Simulation summary

Formula & Symmetry & System & measured & Functional & Calculated electronic band gap [eV] \\
\hline
Bi2O2Se (bismuth oxyselenide) & I4/mmm & - & - & HSEsol & 1.15 \\
oldhamite (calcium monosulfide) & - & - & band gap = 4.4 eV (indirect) & r2SCAN0 & 4.38 \\
Zn3As2 (trizinc diarsenide) & P42/nmc & at the r²SCAN equilibrium geometry & Zn3As2 (tetragonal): band gap = 0.93 eV (300 K) & B3LYP & 0.82 \\
PbCu2O2 & C2/c & - & band gap = 1.7 eV (powder, optical measurement) & rVV10 & 0.58 \\
FePS3 (iron thiophosphate) & C2/m & r2SCAN+rVV10 optimized structure & - & r2SCANh & 1.99 \\
tetragonal CsPb2Br5 & I4/mcm & on the r2SCAN+rVV10 structure & optical gap = 3.54 eV (tetragonal layered, powder, solid-state electronic absorption) & QSGW with the vertex & 5.46 \\
Pd(IO3)2 & Pbca & on the r2SCAN+rVV10 structure & - & G₀W₀@r2SCAN & 2.79 \\
perovskite NaOsO3 & - & - & band gap = 0.1 eV (extrapolated to 0 K, by optical conductivity) & r2SCAN0 & 2.90 \\